Simulation summary

* InSbSTe2 (R3m): r2SCAN+rVV10 volume 29.1 Å³/atom
* NiAs-type NiTe (No. 194): WC density of states within about 0.2 eV of the Fermi level 0.622 states/eV per atom, mean Fermi velocity 4.841 10⁵ m/s
* CuIr (No. 65): r2SCAN+rVV10 density of states within about 0.2 eV of the Fermi level 0.947 states/eV per atom, mean Fermi velocity 4.352 10⁵ m/s
* Ga₄As₃Bi (No. 25), pressure: 2 GPa: PW91 density of states within about 0.2 eV of the Fermi level 0.010 states/eV per atom
* ZrNb2MoN4 (Cm): r2SCAN meta-GGA shortest distance from Zr to its first shell of neighbours 2.260 Å, longest distance from Zr to its first shell of neighbours 2.316 Å
* Nb₂TaHfC₄ (No. 65): DFT (PBE) volume 11.5 Å³/atom
* tetragonal BaO₂ (No. 139), under uniaxial strain of +3% in the [110] direction, other dimensions fixed: DFT (PBEsol) calculated smallest direct gap 1.963 eV
* Nb₃Ti₂HfN₆ (No. 12): DFT (PBEsol) bulk modulus 307 GPa
* TiF₃, atomically thin sheet, +1% in-plane biaxial strain: r2SCAN meta-GGA largest spin moment on one atom 0.910 μB, energy relative to the unstrained cell 0.414 meV/atom, mean in-plane stress, positive in tension 0.599 N/m
* ordered In₀.₈Al₀.₂P₀.₈As₀.₂ (No. 44): DFT (PBEsol) calculated band gap 0.73 eV
* Sr2HfSnO6 (I4/m): DFT-LDA mean electron mass 0.39 m_e
* CoFeBaAs₂ (No. 119), biaxial ε∥ = +2.4%, (100) plane: MACE-MPA-0 (machine-learned potential) energy relative to the unstrained cell 10.10 meV/atom, mean in-plane stress, positive in tension 3.438 GPa
* PbCoH₃ (No. 63), biaxial ε∥ = +1.2%, (010) plane: rVV10 lattice constant a 3.340 Å, lattice constant c 5.134 Å, density 7.488 g/cm³, mean distance to the nearest neighbour 1.498 Å, longest distance from H to its first shell of neighbours 1.672 Å, strain normal to the (010) plane -0.565 %
* Co2FeAl (Cmmm): SCAN (remark: doubtful) density of states within about 0.2 eV of the Fermi level 0.238 states/eV per atom, spin polarisation near the Fermi level 52.23 %
* Zr₃CN (No. 161), biaxial ε∥ = -1%, (101̄0) plane: DFT (PBE) density of states within about 0.2 eV of the Fermi level 0.771 states/eV per atom, energy relative to the unstrained cell 3.151 meV/atom, mean in-plane stress, positive in tension -3.416 GPa
* Al₅GaN₆ (No. 157): DFT (PBE) elastic constant C13 93.21 GPa, elastic constant C33 363.0 GPa, elastic constant C44 106.6 GPa, Poisson's ratio (Hill average) 0.243, Vickers hardness (empirical estimate) 17.88 GPa, longitudinal speed of sound in a polycrystal 9.714 km/s
* MoNbHf₂N₄ (No. 187), biaxial ε∥ = -0.5%, (0001) plane: DFT (PBEsol) strain normal to the (0001) plane 0.330 %
* Pd₂FeMn (No. 123): DFT (PBE) (remark: not the ground state) lowest optical phonon at the zone centre (negative if imaginary) 114.2 cm⁻¹
* ZrOS (No. 115): MACE-MPA-0 (machine-learned potential) (remark: doubtful: the cell is unstable against strain in DFT) bulk modulus 46 GPa
* ordered SnS₁.₂₅Se₀.₇₅ (No. 8): PET-OMAD-S (machine-learned potential) volume 24.1 Å³/atom
* InGaAlP3 (P3m1): r2SCAN meta-GGA energy of formation -0.51 eV/atom
* GeS, atomically thin sheet: WC mean electron mass 0.17 m_e
* wurtzite AlSb: rev-vdW-DF2 elastic constant C13 24.36 GPa, elastic constant C33 107.4 GPa, elastic constant C44 22.22 GPa, Poisson's ratio (Hill average) 0.270, Vickers hardness (empirical estimate) 4.181 GPa, longitudinal speed of sound in a polycrystal 4.612 km/s; vs measured: AlSb (F-43m): Knoop hardness 4 GPa, longitudinal speed of sound 4.91 km/s; AlSb (zincblende, F-43m): Poisson's ratio 0.33
* ordered In₀.₅Ga₀.₅Se₀.₅Te₀.₅ (No. 164), biaxial ε∥ = +1%, (0001) plane: r2SCAN+rVV10 energy relative to the unstrained cell 1.432 meV/atom, mean in-plane stress, positive in tension 0.805 GPa